Simulation summary

r²SCAN predicts that CdPb7 (Fm-3m) has a bulk modulus of 44 GPa. GGA-PBEsol gives Mg₄Ni (I4/m) (compare: mixture) a volume in PBEsol of 18.51 Å³ per atom and a formation energy in PBEsol of -0.056 eV per atom. r²SCAN+rVV10 predicts that Cu₂MgGeTe₄ (I-42m) has a volume of 28.1 Å³ per atom. HSE gives corundum-type indium sulphide a complexity factor of the holes in HSE06 of 6.3, a hole mass in HSE06, in the lightest direction of 0.86 mₑ, a hole mass in HSE06, in the heaviest direction of 1.04 mₑ, a least vertical distance from the holes' band to the next, near its edge, in HSE06 of 0.04 eV, an assured complexity factor of the holes in HSE06 of 6.3 and an assured density-of-states mass of the holes in HSE06 of 3.09 mₑ. GGA-PBEsol gives the (114) surface of Pd4Cu3Al2 (I4/mmm) a surface energy of 1.77 J/m². r²SCAN predicts that a (31-3)-oriented surface of Ga₃BN₄ (Cm) has a surface energy of 1.39 J/m². r²SCAN+rVV10 gives YSc₃S₆ (P2₁/m) a bulk modulus of 87 GPa. r²SCAN+U predicts that a (001)-oriented surface of Li₃CuO₃ (P4₂/mnm) has a surface energy of 0.74 J/m². r²SCAN predicts that Ca(N3)2 (Fddd) has a lattice thermal conductivity in its best direction at 300 K by the Boltzmann equation in r2SCAN of 2.87 W/(m K). r²SCANh predicts that Cu₂CdGeTe₃S (Cm) has a theoretical least direct gap of 0.80 eV, a theoretical band gap with spin-orbit coupling of 0.68 eV, a density of 5.78 g/cm³ and an energy above competing phases of 25 meV/atom. the bands' velocities (r²SCAN, with PBEsol's spin-orbit correction) gives Th₂CuC₂ (I4/mmm) (spin-orbit: if heavy) a plasma energy in r2SCAN of 3.48 eV. r²SCAN+rVV10 gives Ti4GaC2 (P63/mmc) a width of the hyperbolic range of photon energy of 0.00 eV, a chroma C* of 5, a lightness L* of 73, a redness a* of 3, a yellowness b* of 4 and a least plasma energy over polarisations of 1.35 eV. strained cells' stresses (r²SCAN+rVV10) gives TlLaTe4 (P4/nbm) a longitudinal modulus, as AMSET was given it of 57 GPa. phonons at Γ and the response to a field (r²SCAN) gives wurtzite-stannite Cu₂HgGeS₄ (temperature: 300, bands: hse06, carriers: holes, doping: 19) a static permittivity, as AMSET was given it of 14.1 and a polar phonon's effective energy of 20 meV. HSE gives Ag₂GeS₃ (Cmc2₁) a theoretical least direct gap of 1.83 eV. Experimentally, it has a smallest direct gap of 2.13 eV (powder, UV-vis diffuse reflectance). r²SCAN predicts that RhPd3 (I4/mmm) has a volume of 14.8 Å³ per atom. r²SCAN+rVV10 gives antifluorite dimagnesium germanide a density of 3.14 g/cm³, an energy above competing phases of -94 meV/atom and a cohesive energy of 2.91 eV/atom. As measured, Mg2Ge (Fm-3m) has a density of 3.09 g/cm³ (cubic). Boltzmann equation in r²SCAN predicts that wurtzite MgS (P63mc) has a share of the lattice thermal conductivity that is tunnelling between modes at 300 K by the Boltzmann equation in r2SCAN of 0.18 %, a ratio of the best direction's lattice thermal conductivity to the worst's at 300 K by the Boltzmann equation in r2SCAN of 1.06, a lattice thermal conductivity in its worst direction at 300 K by the Boltzmann equation in r2SCAN of 39.77 W/(m K), a mean width of the phonons, as a share of their frequency, at 300 K by the Boltzmann equation in r2SCAN of 0.63 %, a mean lattice thermal conductivity at 300 K by the Boltzmann equation in r2SCAN of 40.59 W/(m K) and a mean lattice thermal conductivity in r2SCAN at 300 K in grains of 20 nm of 9.55 W/(m K). r²SCANh predicts that chalcopyrite lithium aluminum ditelluride has a volume of 30.0 Å³ per atom. the Boltzmann equation for a metal (on r²SCAN's electron-phonon coupling, with PBEsol's spin-orbit correction) predicts that Ta₄GaC₂ (Cmcm) has a mean free path of electrons at 300 K in r2SCAN, with any correction for spin-orbit coupling of 4.9 nm, a phonon-limited resistivity at 300 K of 51.09 μΩ cm, a resistivity at 300 K of a square wire 8 nm wide in r2SCAN, with any correction for spin-orbit coupling of 50.9 μΩ cm, a Drude lifetime of the electrons at 300 K in r2SCAN, with any correction for spin-orbit coupling of 10.4 fs, a ratio of the highest to the lowest resistivity by direction in r2SCAN, with any correction for spin-orbit coupling of 2.41 and a phonon-limited resistivity at 300 K along the best direction in r2SCAN, with any correction for spin-orbit coupling of 34.66 μΩ cm. GGA-PBEsol gives Lu₃Sc (P6₃/mmc) a shear modulus of 35 GPa and a Young's modulus of 85 GPa. r²SCANh gives ZnSn(BO3)2 (R-3) a static dielectric constant of 9.4. r²SCAN predicts that the (010) surface of ScVO4 (Cmcm) has a surface energy of 0.79 J/m². Boltzmann equation in r²SCAN+rVV10 gives As₂Te₂S (P2₁/c) (temperature: 300) a mean lattice thermal conductivity in r2SCAN with dispersion forces at 300 K of 2.14 W/(m K), a lattice thermal conductivity in its worst direction at 300 K by the Boltzmann equation in r2SCAN of 0.88 W/(m K), a ratio of the best direction's lattice thermal conductivity to the worst's at 300 K by the Boltzmann equation in r2SCAN of 3.76, a mean width of the phonons, as a share of their frequency, at 300 K by the Boltzmann equation in r2SCAN of 1.31 % and a share of the lattice thermal conductivity that is tunnelling between modes at 300 K by the Boltzmann equation in r2SCAN of 2.92 %.